At the HISS level, germanium at the lead position (Ge_Pb) (site 4 of 4) in Pb4Sn2S3Se3 (space group P1) (on 1 of 8 sublattice sites) shows a calculated widest gap near the Fermi level of 1.454 eV and a calculated gap between filled and empty levels of 1.454 eV.

At the SOGGA11 level, La2Au4Ga3Si (space group P-4m2) shows a density of states within about 0.4 eV of the Fermi level of 0.491 states/eV per atom.

At the HSE06 level, the (1 0 1) facet of Ta5Mn4Fe (space group P4/mmm) (8.9 Å thick) shows a density of states within about 0.2 eV of the Fermi level of 0.358 states/eV per atom, a spin polarisation near the Fermi level of 11.63 % and a largest spin moment on one atom of 4.253 μB.

According to optPBE-vdW, the (0 1 0) facet of GeS2 (germanium(IV) sulfide) (space group Fdd2) (20.7 Å thick) has an electron affinity of 4.73 eV.

According to r²SCAN, the (10-10) facet of La3In2Ge (space group P-3m1) (4.7 Å thick) has a mean distance to the nearest neighbour of 3.183 Å, a distance between the film's outermost nuclei of 2.967 Å and a shortest distance between two atoms of 3.170 Å.

At the r²SCAN level, a film with its surfaces parallel to the (0001) planes of Cu2Sn3 (thickness ≈ 13 Å) shows a work function of 4.33 eV.

At the SevenNet-l3i5 (machine-learned potential) level, Y4Ag (space group I4/mmm) shows a bulk modulus of 47 GPa.

At the GGA-PBEsol level, Ni substituting for Pd (site 4 of 4) in YPd9In2 (space group P4/mmm) (1 in 18) shows a substitution energy of 0.80 eV.

According to WC, chlorine at the oxygen position (Cl_O) (site 2 of 3) in WPO5 (space group C2/c) (on 1 of 20 sublattice sites) has a density of states within about 0.4 eV of the Fermi level of 0.419 states/eV per atom.

According to vdW-DF-C09, the (11-20) surface of Cd4ZnO5 (space group R3m) (3.5 Å film) has a calculated smallest direct gap of 1.100 eV. In the lab, Cd0.8Zn0.2O (alloy, Fm-3m) shows an optical gap of 2.52 eV (film, Optical gap).

According to GGA-PBEsol, MgMnF4 (space group C2/c) has an energy of formation of -2.85 eV per atom.

According to r²SCAN+D3(BJ), a sheet of Zr4S7Se (space group Cm) (1 layer) has a cleavage energy of 0.34 J/m².

At the r²SCAN level, a neutral H interstitial in Ca3Au2Ga7 (space group C2/m) (36-atom cell, from the pure elements) shows a defect formation energy of 0.38 eV.

According to MACE-MPA-0 (machine-learned potential), Mg3S2Se (space group Immm) has an energy of formation of -1.36 eV per atom.

At the GGA-PBEsol level, Ba2CoWO6 (space group Fm-3m) shows a lattice constant a of 8.021 Å. In the lab, it shows a = 8.108 Å (diffraction).

According to PET-MAD-S 1.6 (machine-learned potential), CsZnBr3 (space group C2/m) (remark: without LO-TO splitting) has a top optical phonon of 244 cm⁻¹.